Computed values

[HSE06+D3] AsO3Sb [P2_1/c]: length of lattice vector a = 4.589 Å, b-axis length = 13.29 Å, c lattice constant = 6.792 Å, calculated density = 4.882 g/cm^3, mean nearest-neighbour (NN) spacing = 1.822 Å, conventional unit-cell parameter β = 126.5 deg; vs measured: a = 4.58, b = 13.16 Å (X-ray diffraction, on the paper's own axes)